K2MoO4 (C2/m); r²SCAN; volume 18.1 Å³/atom; vs experiment: volume 18.21 Å³/atom (diffraction)
La$_2$MoO$_6$ (I$\bar{4}$2m); r²SCAN+U; volume 16.6 Å³/atom; vs experiment: volume 14.85 Å³/atom (diffraction)
Cu3ErCa2 (Amm2, No. 38); PBEsol; volume 22.2 Å³/atom
BaSc4Ru2Sb (Cmcm); PBE; volume 24.4 Å³/atom
Ac$_2$BiI$_2$ (P$\bar{3}$m1); vdW-DF3-opt2; volume 43.0 Å³/atom
K$_4$Y$_3$Cu$_3$S$_8$ (C2/m); r²SCAN; volume 23.5 Å³/atom
KLuS$_2$ (R$\bar{3}$m); r²SCAN+rVV10; volume 24.3 Å³/atom; vs experiment: volume 24.61 Å³/atom (301 K, diffraction)
Pr$_6$O$_6$S$_5$ (Amm2); HSE06; volume 19.3 Å³/atom
Ca$_2$ZrHO$_2$ (P4/nmm); r²SCAN+rVV10; volume 13.6 Å³/atom
BaInGeH (P-3m1); r²SCAN+rVV10; volume 23.6 Å³/atom
CaCu$_5$ (P6/mmm); r²SCAN; volume 14.7 Å³/atom
PuFeC$_2$ (Amm2); r²SCAN; volume 12.6 Å³/atom
KNa3O2 (C2/m); r²SCAN; volume 16.9 Å³/atom
Li$_3$N (Pm$\bar{3}$m); r²SCAN+rVV10; volume 14.3 Å³/atom; vs experiment: Li3N (P6/mmm): volume 11.36 Å³/atom (diffraction)
YIr$_2$Si$_2$ (Pnma), ISPIN = 1; r²SCAN; volume 16.4 Å³/atom; vs experiment: YIr2Si2 (P4/nmm): volume 16.12 Å³/atom (293 K, diffraction)
Sr3Ga3TaSi2O14 (P321); r²SCAN; volume 13.2 Å³/atom; vs experiment: volume 13.15 Å³/atom (diffraction)
ZrGeP (P4/nmm); r²SCAN; volume 18.0 Å³/atom
CsBaRh$_4$Ge$_4$ (Cmmm); r²SCAN; volume 22.8 Å³/atom
Ba$_2$LaPt$_2$ (P$\bar{3}$m1); r²SCAN+rVV10; volume 36.9 Å³/atom
ZnSeO$_3$ (Pnma); r²SCAN; volume 11.5 Å³/atom; vs experiment: ZnSeO3 (Pbca): volume 13.40 Å³/atom (diffraction)
Li3LuI6 (C2/m); r²SCAN+rVV10; volume 32.6 Å³/atom
ThPt$_2$B$_2$C (I4/mmm); r²SCAN; volume 13.3 Å³/atom
ScGa$_5$(BO$_3$)$_6$ (C2); r²SCAN; volume 8.8 Å³/atom
NaAuF6 (R-3); r²SCAN; volume 14.3 Å³/atom
Co20Ga3B6 (Fm-3m); r²SCAN; volume 9.8 Å³/atom
PrCuGa$_3$ (I4mm); r²SCAN; volume 18.6 Å³/atom; vs experiment: volume 18.58 Å³/atom (293 K, diffraction)
RaAuAs (Cmcm); r²SCAN+rVV10; volume 30.8 Å³/atom
ZrNbCo$_2$As$_2$ (P2$_1$/m); r²SCAN; volume 14.5 Å³/atom
LiAlO$_2$ (P$\bar{3}$m1); r²SCAN; volume 8.1 Å³/atom; vs experiment: LiAlO2 (P41212): volume 10.52 Å³/atom (diffraction)
CsLiY$_2$O$_4$ (R3m); r²SCAN; volume 15.8 Å³/atom
ZrCu$_2$Cd (Fm$\bar{3}$m); PBE; volume 16.4 Å³/atom
Ti$_3$NiCu$_2$ (P4/mmm); r²SCAN; volume 14.1 Å³/atom